Computed values

rhombohedral Bi₂Te₂S (No. 166); PET-OMAD-S+D3(BJ) (machine-learned potential); frequency of the lowest Γ-point optical mode (negative values denote imaginary frequencies): 43.05 cm-1
Ga2Sb2S3Te3 (Cm); PBE+D3(BJ); average volume per atom: 27.4 Å³/atom
hexagonal lanthanum chloride, +3.6% equibiaxial strain in (0001); DFT (PBE); unit cell dimension a: 7.866 angstrom; unit-cell edge length c: 4.245 angstrom; ρ_calc: 3.581 g cm⁻³; average nearest-neighbor distance: 2.927 angstrom; d_min(Cl–first shell): 2.927 angstrom; distance from chlorine to the furthest atom in its first coordination sphere: 3.547 angstrom [observed: unstrained LaCl3 (P63/m): density = 3.86 g/cm³ (single crystal); unstrained LaCl3 (Y(OH)3 type, P63/m): a = 7.48, c = 4.38 Å]
HgCdSTe (P3m1); Stillinger-Weber (force field); elastic stiffness constant C44: 21.16 GPa
monoclinic RuPtCu₂Al₈ (No. 5), -0.5% equibiaxial strain in (001); DFT (PBE); near-Fermi-level density of states (DOS, window half-width ≈ 0.4 eV): 0.452 states/eV per atom; total energy per atom referenced to zero strain: 0.332 meV per atom; mean in-plane normal stress in the tension-positive convention: -0.621 GPa
rhombohedral ordered Cd₀.₅Zn₀.₅Se (No. 160); PW91 (remark: without LO-TO splitting); highest-frequency Γ mode without LO–TO splitting: 204 cm-1
InGaSeTe (R3m); PBE+D3(BJ); elastic stiffness constant C13: 12.48 GPa; elastic stiffness constant C33: 34.47 GPa; elastic stiffness constant C44: 11.40 GPa
W3MoS8 (P-6m2); r²SCAN+rVV10; theoretical minimum direct band gap: 1.605 eV [observed: Mo0.25W0.75S2 (alloy, P63/mmc): band gap = 2.27 eV (1 layer, 300 K, scanning tunnelling spectroscopy)]
orthorhombic ordered In₀.₅Ga₀.₅P (No. 39); PW91 (remark: doubtful: it includes the strain energy of another functional's geometry); E_f: -0.32 eV atom⁻¹
orthorhombic Ti₂NF₂I (No. 47), constrained to the Ti₂NF₂Br lattice; DFT (PBEsol); average nearest-neighbor distance: 2.092 angstrom; average distance from the I site to its 4 nearest neighbors: 2.738 angstrom
diamond (carbon), -1.5% equibiaxial strain in (001); HSE06+D4; theoretical minimum direct band gap: 6.862 eV [observed: unstrained C (diamond, Fd-3m): smallest direct gap = 7.3 eV (298 K)]
monoclinic ordered AlP₀.₅As₀.₅ (No. 8), at p = 3 GPa; DFT (PBEsol); average volume per atom: 21.0 Å³/atom
trigonal AuCu₂Br₃ (No. 156); PET-OMAD-S (machine-learned potential) (remark: without LO-TO splitting); highest-frequency Γ mode without LO–TO splitting: 201 cm-1
Pb3ZrNb2O9 (P4/mmm), -1% biaxial strain in the (001) plane; DFT (r2SCAN); theoretical energy gap: 0.00 eV
monoclinic Ga₃AlB₂N₆ (No. 8), at p = 8 GPa; DFT (PBEsol); m_e*: 0.44 m0
AlGaN2 (R-3m); PET-OMAD-S+D3(BJ) (machine-learned potential); E_f: -0.89 eV atom⁻¹
tetragonal WMoCuAl₅ (No. 123), +1.6% equibiaxial strain in (001); DFT (PBEsol); theoretical energy gap: 0.00 eV
B2NP (P-6m2); r²SCAN+D4 (remark: doubtful); mean electronic dielectric constant ε_∞: 10.74; zero-frequency electronic refractive index (directional average): 3.277
monoclinic LaAlNb₂O₈ (No. 5); SevenNet-l3i5 (machine-learned potential); E_f: -2.76 eV atom⁻¹
InSb3Se2Te4 (Cm); MACE-MPA-0+D3(BJ) (machine-learned potential); E_f: -0.22 eV atom⁻¹
indium monosulfide, isolated sheet, uniaxial strain of -2.4% parallel to the shortest primitive vector; DFT (PBEsol); m_e*: 0.24 m0
trigonal TiSi₂C₃ (No. 156); HSEsol; theoretical minimum direct band gap: 1.314 eV
β-Ga2O3 (C2/m); r²SCAN+D3(BJ) (remark: doubtful: it includes the strain energy of another functional's geometry); E_f: -2.07 eV atom⁻¹ [observed: formation enthalpy = -260.3 kcal/mol (β, 298 K)]
tetragonal Ag₂InTaO₅ (No. 99); DFT (r2SCAN); unit cell dimension a: 3.978 angstrom; unit-cell edge length c: 8.213 angstrom; ρ_calc: 7.558 g cm⁻³; average nearest-neighbor distance: 2.092 angstrom; d_min(Ag–first shell): 2.512 angstrom; distance from silver to the furthest atom in its first coordination sphere: 2.748 angstrom
Mo2SeTe3 (P3m1), +0.75% biaxial strain in the (0001) plane; DFT (PBE); m_e*: 0.51 m0
NiAs-type chromium antimonide, uniaxial [112̄0] strain of -1%; PBE+rVV10L; near-Fermi-level density of states (DOS, window half-width ≈ 0.2 eV): 0.563 states/eV per atom; mean magnitude of the group velocity on the Fermi surface: 4.650 10⁵ m/s; degree of spin polarisation around E_F: 32.05 %; maximum atom-resolved spin moment: 2.851 Bohr magnetons [observed: unstrained CrSb (hexagonal, P63/mmc): ordered moment = 2.7 μB (for Cr, neutron diffraction)]
orthorhombic selenium (No. 55); PBE+D3(BJ); near-Fermi-level density of states (DOS, window half-width ≈ 0.2 eV): 0.471 states/eV per atom; mean magnitude of the group velocity on the Fermi surface: 10.27 10⁵ m/s; structural energy difference relative to the P3221 form: 98.91 meV per atom
monoclinic Ag₂BeSiO₄ (No. 7); DFT (PBE) (remark: doubtful: it includes the strain energy of another functional's geometry); E_f: -1.66 eV atom⁻¹
tetragonal ordered Zr₀.₅Hf₀.₅O₂ (No. 115), at p = 12 GPa; PW91; theoretical minimum direct band gap: 4.304 eV
rhombohedral ZnCdGaSc₃O₈ (No. 160); DFT (r2SCAN); theoretical energy gap: 3.28 eV
bct Sn (I4/mmm), +2.4% biaxial strain in the (110) plane, other dimensions held; DFT (r2SCAN); near-Fermi-level density of states (DOS, window half-width ≈ 0.2 eV): 0.515 states/eV per atom; mean magnitude of the group velocity on the Fermi surface: 15.58 10⁵ m/s; mean in-plane normal stress in the tension-positive convention: 2.290 GPa
trigonal CuInSn (No. 156); revPBE; near-Fermi-level density of states (DOS, window half-width ≈ 0.2 eV): 0.343 states/eV per atom; mean magnitude of the group velocity on the Fermi surface: 10.61 10⁵ m/s